{"compound": "Zr2CrMnCo2", "space_group": "Cmcm", "system": "ε_biax = -3% in the (100) plane", "method": "HSE06", "remark": "doubtful: it relaxed to a cell whose proportions differ from the given one's by over 8%", "volume [Å³/atom]": 16}
{"compound": "In3Al2Sb5", "space_group": "C2/m", "method": "PBEsol", "volume [Å³/atom]": 26}
{"compound": "K2AuLiTe2", "space_group": "C2/m", "method": "PET-OMat-S (machine-learned potential)", "volume [Å³/atom]": 39}
{"compound": "MgAgCl3", "space_group": "R-3", "method": "r²SCAN", "volume [Å³/atom]": 22}
{"compound": "Ti12Cu3Ni", "space_group": "I4/mmm", "system": "+2% uniaxial strain along [110]", "method": "PBEsol", "volume [Å³/atom]": 15}
{"compound": "Y2TeS", "space_group": "R-3m", "method": "PBEsol", "volume [Å³/atom]": 24}
{"compound": "Ta2WGe2", "space_group": "P4/mbm", "system": "ε_biax = -3% in the (001) plane", "method": "PET-OMAD-S (machine-learned potential)", "volume [Å³/atom]": 16}
{"compound": "L12 TiPd3", "space_group": "Pm-3m", "method": "MACE-MPA-0 (machine-learned potential)", "volume [Å³/atom]": 15, "experiment": "volume 13.94 Å³/atom (diffraction)"}